Computed values

Calculations on Au2Ag3Pd3In2 (space group Pm) (Pm order with 29% unlike pairs) with WC yield a D(E) averaged from about 0.2 eV below to about 0.2 eV above E_F of 0.345 states/eV per atom.
With DFT-PBEsol, we obtain for ScTiO₃ (space group Pm-3m) (under 4 GPa) a D(E) averaged from about 0.2 eV below to about 0.2 eV above E_F of 0.497 states/eV per atom.
Calculations on B2 ScAg with WC yield a D(E) averaged from about 0.2 eV below to about 0.2 eV above E_F of 0.832 states/eV per atom and an average electron speed at the Fermi level of 4.425 10⁵ m/s.
With DFT (LDA), we obtain for ordered HfSi₀.₅Ge₀.₅ (space group Pmmm) a D(E) averaged from about 0.2 eV below to about 0.2 eV above E_F of 0.419 states/eV per atom.
Experimentally, PtCo (P4/mmm) has an ordered moment of 1.7 μB (powder, for Co, neutron diffraction). With DFT-PBE, we obtain for L11 PtCo (space group R-3m) a D(E) averaged from about 0.2 eV below to about 0.2 eV above E_F of 1.101 states/eV per atom, an average electron speed at the Fermi level of 3.781 10⁵ m/s, a near-E_F spin polarization of -66.65 % and a maximum spin magnetic moment on a single atom of 1.905 μ_B.
With rev-vdW-DF2, we obtain for CuPbSTe (space group R3m) a D(E) averaged from about 0.2 eV below to about 0.2 eV above E_F of 0.612 states/eV per atom and an average electron speed at the Fermi level of 6.042 10⁵ m/s.
Calculations on Hf2V (space group P-3m1) (+2% biaxial strain in the (0001) plane) with DFT-PBE yield a D(E) averaged from about 0.2 eV below to about 0.2 eV above E_F of 1.046 states/eV per atom, a strain energy per atom of 8.736 meV per atom and a ⟨σ_∥⟩ (tension positive) of 3.574 GPa.
With DFT-r2SCAN, we obtain for Ti₃Se₄ (space group C2/m) (shear strain of +4.5% between the [001] and [010] directions) a D(E) averaged from about 0.2 eV below to about 0.2 eV above E_F of 0.566 states/eV per atom, a near-E_F spin polarization of 45.66 %, a maximum spin magnetic moment on a single atom of 1.178 μ_B, a strain energy per atom of 5.620 meV per atom and a τ of 1.962 GPa.
With DFT-PBEsol, we obtain for TiFe₃N (space group Pm-3m) a D(E) averaged from about 0.2 eV below to about 0.2 eV above E_F of 0.792 states/eV per atom, a near-E_F spin polarization of 31.95 % and a maximum spin magnetic moment on a single atom of 0.563 μ_B.
With DFT (LDA), we obtain for BaTaS₃ (space group P6₃/mmc) a D(E) averaged from about 0.2 eV below to about 0.2 eV above E_F of 0.279 states/eV per atom.
Calculations on W₂CoB₂ (space group Immm) (under 2 GPa) with DFT-PBEsol yield a D(E) averaged from about 0.2 eV below to about 0.2 eV above E_F of 0.474 states/eV per atom.
With DFT (LDA), we obtain for a 2D sheet of Al₂TeI₂ a D(E) averaged from about 0.2 eV below to about 0.2 eV above E_F of 0.351 states/eV per atom.
With WC, we obtain for Cu₃In (space group P-3m1) (under 2 GPa) (remark: doubtful) a D(E) averaged from about 0.2 eV below to about 0.2 eV above E_F of 0.298 states/eV per atom.
With DFT-r2SCAN, we obtain for AlCoPtNi (space group Pmmm) a D(E) averaged from about 0.2 eV below to about 0.2 eV above E_F of 0.473 states/eV per atom, an average electron speed at the Fermi level of 3.736 10⁵ m/s, a near-E_F spin polarization of -52.24 % and a maximum spin magnetic moment on a single atom of 1.823 μ_B.
Calculations on η-Hf3N2 (space group R-3m) (+2% uniaxial strain along [0001]) with DFT-PBE yield a D(E) averaged from about 0.2 eV below to about 0.2 eV above E_F of 0.331 states/eV per atom, a strain energy per atom of 5.619 meV per atom and a uniaxial stress (tension positive) of 6.394 GPa.
With DFT-PBEsol, we obtain for HfZr₂TaMo₂ (space group Imm2) (under biaxial strain of +1.5% in the (001) plane) a D(E) averaged from about 0.2 eV below to about 0.2 eV above E_F of 1.095 states/eV per atom, a strain energy per atom of 4.599 meV per atom and a ⟨σ_∥⟩ (tension positive) of 2.526 GPa.
Calculations on Nb4WC5 (space group R-3m) (on the lattice of Zr4WC5) with DFT-PBEsol yield a D(E) averaged from about 0.2 eV below to about 0.2 eV above E_F of 0.500 states/eV per atom.
Calculations on CdPbAsCl (space group P3m1) (under 4.5 GPa) with DFT (LDA) yield a D(E) averaged from about 0.2 eV below to about 0.2 eV above E_F of 0.196 states/eV per atom.
With DFT-PBEsol, we obtain for Th₂Cu (space group I4/mcm) (constrained to the Th₂Au lattice) a D(E) averaged from about 0.2 eV below to about 0.2 eV above E_F of 1.250 states/eV per atom.
Calculations on TiW (space group Cmmm) (+3% uniaxial strain along [010], other dimensions held) with DFT-r2SCAN yield a D(E) averaged from about 0.2 eV below to about 0.2 eV above E_F of 1.330 states/eV per atom, an average electron speed at the Fermi level of 4.010 10⁵ m/s, a strain energy per atom of 13.67 meV per atom and a uniaxial stress (tension positive) of 8.919 GPa.
With DFT-PBEsol, we obtain for GeHgTe₂ (space group R-3m) a D(E) averaged from about 0.2 eV below to about 0.2 eV above E_F of 0.386 states/eV per atom and an average electron speed at the Fermi level of 8.883 10⁵ m/s.
Calculations on PtSn4-type IrSn₄ (+1.5% equibiaxial strain in (001), other strain components zero) with revPBE yield a D(E) averaged from about 0.2 eV below to about 0.2 eV above E_F of 0.389 states/eV per atom.
With rVV10, we obtain for β-PdCu (remark: doubtful) a D(E) averaged from about 0.2 eV below to about 0.2 eV above E_F of 0.682 states/eV per atom.
With DFT-PBE, we obtain for VMoN₂ (space group P-6m2) a D(E) averaged from about 0.2 eV below to about 0.2 eV above E_F of 0.490 states/eV per atom and an average electron speed at the Fermi level of 4.116 10⁵ m/s.
Calculations on SiC (space group P-6m2) with DFT-PBEsol yield a D(E) averaged from about 0.2 eV below to about 0.2 eV above E_F of 0.285 states/eV per atom, an average electron speed at the Fermi level of 10.87 10⁵ m/s and an energy relative to the Cm phase of 963.7 meV per atom.
Calculations on GaNbCS (space group R3m) with DFT-r2SCAN yield a D(E) averaged from about 0.2 eV below to about 0.2 eV above E_F of 0.187 states/eV per atom and an average electron speed at the Fermi level of 4.075 10⁵ m/s.
With DFT (LDA), we obtain for Sn₂AsI (space group Pmc2₁) (-2.4% uniaxial deformation along [001], cell otherwise fixed) a D(E) averaged from about 0.2 eV below to about 0.2 eV above E_F of 0.224 states/eV per atom.
With DFT-PBEsol, we obtain for HfNbSiGe (space group Pmm2) (constrained to the TiNbSiGe lattice) a D(E) averaged from about 0.2 eV below to about 0.2 eV above E_F of 0.450 states/eV per atom.
Calculations on AuGaO2 (space group P3m1) (on the lattice of AgGaO2) with DFT (LDA) (remark: doubtful) yield a D(E) averaged from about 0.2 eV below to about 0.2 eV above E_F of 0.328 states/eV per atom.
Calculations on Zr₂CN (space group R-3m) (under biaxial strain of +0.5% in the (0001) plane) with DFT-PBE yield a D(E) averaged from about 0.2 eV below to about 0.2 eV above E_F of 0.257 states/eV per atom, an average electron speed at the Fermi level of 8.027 10⁵ m/s, a strain energy per atom of 0.915 meV per atom and a ⟨σ_∥⟩ (tension positive) of 2.458 GPa.
Calculations on gamma-Nb₄N₃ with DFT (LDA) yield a D(E) averaged from about 0.2 eV below to about 0.2 eV above E_F of 0.405 states/eV per atom.
With DFT-PBE, we obtain for Sr2NbTiO6 (space group I4/m) a D(E) averaged from about 0.2 eV below to about 0.2 eV above E_F of 0.223 states/eV per atom.